Computed values

Compound; Space group; Case; Method; Remark; Result; measured
Hf3Ge2; P4/mbm; (100) face, 7.1 Å film; rVV10; doubtful: it includes the strain energy of another functional's geometry; E_surf 2.2 J/m^2; -
HfSnO4; P21212; -; r2SCAN; -; conduction-band effective mass 0.40 m_e; -
AuAgI2; R3m; (11-20) surface, 9.1 Å film; PET-MAD-S 1.6 (machine-learned potential); doubtful: the cells may differ in a second way, such as a distortion that only some of them made, so their differences needn't come from the stated change; E_surf -0.1 J/m^2; -
NaLi2Ga3S3Se3; P31m; -; MACE-MPA-0 (machine-learned potential); -; "G_Hill 20.50 GPa; Young's modulus E in the Hill approximation 53.59 GPa; highest zone-center phonon frequency of the computed cell 278.4 cm⁻¹; E_mix (ref. LiGaSSe and NaGaSSe, both P3m1) 10.91 meV/atom; Poisson's ratio (Voigt–Reuss–Hill average) 0.307; polycrystalline longitudinal elastic wave velocity v_l 4.178 km s⁻¹"; -
demicheleite-(Cl) (bismuth sulfochloride); -; neutral bismuth vacancy, 24-atom cell; HSE06@PBE; -; "calculated largest gap near E_F 1.089 eV; calculated ε(lowest unoccupied) − ε(highest occupied) 0.690 eV; M_tot per cell 1 μB; max. atomic spin moment m_s 0.134 μB"; undoped BiSCl (Pnma): band gap 1.89 eV (experimental value quoted from Springer Materials)
hP12-tungsten diboride; -; chlorine replacing boron (site 3 of 3), 12.5% Cl; PBE; -; average bond length at the dopant site (3 nearest neighbors) 2.549 Å; -
TiO2-II; Pbcn; (001) surface, 4.9 Å film; r2SCAN; -; "average nearest-neighbor distance 1.809 Å; extent of the slab's atomic coordinates along the surface normal 3.971 Å; shortest nearest-neighbor distance 1.803 Å"; -
HfNbAlC; P-3m1; neutral aluminum vacancy, 32-atom cell, from the pure elements; PBE; doubtful: it includes the strain energy of another functional's geometry; formation energy 3.1 eV; -